crystal, space group, system, theory, remark, result, experiment
Mg2Zn3O5, Imm2, "N substituting for O (site 3 of 3), 20% N", r2SCAN, doubtful, largest atomic spin magnetic moment 0.594 μB, -
ordered MoS0.25Se1.75, P3m1, "neutral vacant molybdenum site (site 2 of 4), 36-atom cell", LDA, -, largest atomic spin magnetic moment 0.000 μB, -
magnesium cobalt oxide MgCoO2, Pmn21, "(100) face, 4.9 Å film", PBE+U, not the ground state, largest atomic spin magnetic moment 2.621 μB, -
iron cobalt nickel oxide Fe2CoNi3O8, R-3m, -, rSCAN, -, largest atomic spin magnetic moment 3.971 μB, -
rutile NiF2, P42/mnm, under -0.8% of biaxial strain in the (001) plane, PBE, -, largest atomic spin magnetic moment 1.645 μB, "unstrained NiF2 (rutile with small orthorhombic distortion below TN, P42/mnm): ordered moment 1.96 μB (single crystal, for Ni, 10 K, high-energy nonresonant magnetic x-ray diffraction)"
cadmium manganese sulfide Cd2MnS3, P3m1, -, r2SCAN, not the ground state, largest atomic spin magnetic moment 4.340 μB, -
SnSiO4, C2221, "neutral Si vacancy, 24-atom cell", PBE, doubtful, largest atomic spin magnetic moment 0.865 μB, -
NiBrI, R3m, -, LDA, -, largest atomic spin magnetic moment 1.187 μB, -
KFeCl4, P21/c, -, LDA, -, largest atomic spin magnetic moment 3.771 μB, -
hexagonal Gd2O3, P-3m1, -, PBEsol, -, largest atomic spin magnetic moment 6.778 μB, -
rock-salt EuO (001) surface, -, 9.9 Å film, PBEsol, -, largest atomic spin magnetic moment 6.519 μB, -
nickel bismuth tin oxide NiBi2SnO6, R3, "neutral vacant bismuth site (site 1 of 2), 30-atom cell", PBEsol, -, largest atomic spin magnetic moment 0.936 μB, -
LiCoPO4 (100) surface, I-4, 9.5 Å film, PBEsol, -, largest atomic spin magnetic moment 2.543 μB, -
tantalum niobium vanadium oxide Ta2NbVO10, Pm, "nitrogen dopant on an oxygen site (site 2 of 10), 10% N", r2SCAN, doubtful, largest atomic spin magnetic moment 0.537 μB, -
CrPSe4, C2/m, "atomically thin sheet, 1 layer", HSE06, -, largest atomic spin magnetic moment 3.147 μB, -
manganese nickel chloride MnNiCl4, -, atomically thin sheet, PBEsol, -, largest atomic spin magnetic moment 4.293 μB, -
CrOBr, -, atomically thin sheet, PBE, -, largest atomic spin magnetic moment 2.441 μB, -
nickel cadmium oxide Ni2CdO4, I41/a, -, HSE06, -, largest atomic spin magnetic moment 0.883 μB, -
manganese selenide MnSe, C2/m, under +2% of biaxial strain in the (11-20) plane, HSE06, -, largest atomic spin magnetic moment 4.408 μB, -
nickel bromide NiBr2, R-3m, -, LDA, -, largest atomic spin magnetic moment 1.344 μB, ordered moment 2 μB (for Ni)
indium gallium aluminum nitride InGa3Al2N6, Pm, "neutral vacant gallium site (site 1 of 3), 24-atom cell", PBEsol, -, largest atomic spin magnetic moment 0.471 μB, -
FePd, R-3m, "(11-20) surface, 6.7 Å film", PBEsol, "doubtful: differences from other cells or methods may come from unequal k-meshes, smearings or other settings", largest atomic spin magnetic moment 3.064 μB, -
CaGa4O7, C2/c, "neutral Ga vacancy (site 1 of 2), 24-atom cell", PBE, -, largest atomic spin magnetic moment 0.630 μB, -
hafnium titanium vanadium oxide HfTi2VO8, Cmmm, -, PBEsol, -, largest atomic spin magnetic moment 0.863 μB, -
rutile VO2 (100) surface, -, 4.5 Å film, PBEsol, "doubtful: differences from other cells or methods may come from unequal k-meshes, smearings or other settings", largest atomic spin magnetic moment 0.769 μB, -
sodium manganese fluoride NaMnF4, P21/c, "(001) face, 5.6 Å film", PBEsol+U, -, largest atomic spin magnetic moment 3.779 μB, -
ordered In0.5Al0.5N, P3m1, "carbon dopant on a nitrogen site (next to 4 Al), 6.25% C", PBE, -, largest atomic spin magnetic moment 0.257 μB, -
rhombohedral CrCl3, R-3, -, optB88-vdW, -, largest atomic spin magnetic moment 2.938 μB, "ordered moment 2.86 μB (for Cr, at 5.5 K, by neutron diffraction, on a single crystal)"
AgIr, P4/mmm, -, PBEsol, doubtful, largest atomic spin magnetic moment 0.327 μB, -
titanium ruthenium oxide TiRuO4, Cmmm, "(010) face, 6.6 Å film", r2SCAN, -, largest atomic spin magnetic moment 0.997 μB; DOS near EF (about ±0.2 eV) 0.069 states/eV per atom; spin polarization P close to the Fermi level -92.83 %, -
ilmenite-type MnGeO3, -, -, LDA, -, largest atomic spin magnetic moment 4.686 μB, "ordered moment 4.6 μB (for Mn, 4.2 K, time-of-flight neutron powder diffraction)"
KTiPBr (11-20) surface, R3m, 5.7 Å film, PBEsol, "doubtful: the cells may differ in a second way, such as a distortion that only some of them made, so their differences needn't come from the stated change", largest atomic spin magnetic moment 0.328 μB, -